Zn2PI in R3m, atomically thin sheet, 2L / PBE+D3 (remark: doubtful) / electron affinity (EA): 3.4 eV
2H-MoTe2 in P63/mmc, atomically thin sheet, 1-layer slab / r2SCAN+rVV10 / electron affinity (EA): 3.9 eV [measured: MoTe2 (P63/mmc): electron affinity = 4.14 eV (film, 5.6 nm, UPS valence edge combined with the Tauc gap)]
α-cristobalite SiO2(101) slab, 8.0 Å slab / HSE06@PBE / electron affinity (EA): 2.6 eV [measured: SiO2 (phase not stated): electron affinity = 0.9 eV]
InBr, atomically thin sheet / DFT (PBEsol) / electron affinity (EA): 2.7 eV
ordered Hf0.5Zr0.5O2(100) slab in Pmmn, 5.4 Å slab / HSE06@PBE / electron affinity (EA): 1.6 eV
2H-SiC in P63mc, (11-20) surface, 6.2 Å film, hydrogen-capped / PBE+D3(BJ) / electron affinity (EA): 1.8 eV
HgMnTe2(11-20) slab in R3m, 4.5 Å slab / DFT (PBE) (remark: not the ground state) / electron affinity (EA): 4.1 eV
hexagonal ZnTe(10-10) slab in P63mc, 7.4 Å slab / PBE+D4 / electron affinity (EA): 3.3 eV [measured: ZnTe (cubic, F-43m): electron affinity = 3.5 eV]
SnBaF4, atomically thin sheet / HSE06@PBE / electron affinity (EA): 1.2 eV
α-CsCl(110) slab, 14.1 Å slab / hybrid DFT (HSE06) / electron affinity (EA): 0.9 eV
Bi2Te2S in R-3m, atomically thin sheet, 2L / PBE+D3(BJ) / electron affinity (EA): 4.5 eV
InBi2Sb3Te9 in Cm, atomically thin sheet, 1-layer slab / PBE+D3(BJ) (remark: doubtful) / electron affinity (EA): 4.5 eV
AlInSc3N5(110) slab in I4mm, 6.6 Å slab / DFT (LDA) / electron affinity (EA): 3.1 eV
vacancy-ordered double perovskite PbCs2Cl6(110) slab, 7.7 Å slab / PBE+D3(BJ) / electron affinity (EA): 5.6 eV
Ga3As2Sb in Cc, (010) surface, 10.7 Å film / HSE06@PBE / electron affinity (EA): 3.7 eV
MgTiO3 in C2/m, (001) surface, 17.8 Å film / DFT (r2SCAN) / electron affinity (EA): 5.9 eV